We ran BEEF-vdW on Li2TbO2 (I4/mmm, No. 139) (compare: mixture) and found that its BEEF-vdW formation energy is -2.001 eV per atom, its formation energy uncertainty from the BEEF-vdW ensemble is 0.291 eV per atom, its spread of ΔE = E − E(competing-phase mixture) is 65 meV atom⁻¹ and its fraction of the ensemble in which it is lower in energy than the mixture of competing phases is 0.0 %.
When SrMg2 (P63/mmc) is measured, the formation enthalpy is -21.4 kJ/mol, or -0.0738 eV per atom. We ran BEEF-vdW on C14 SrMg2 (P6_3/mmc, No. 194) (compare: elements) and found that its BEEF-vdW formation energy is -0.112 eV per atom and its formation energy uncertainty from the BEEF-vdW ensemble is 0.034 eV per atom.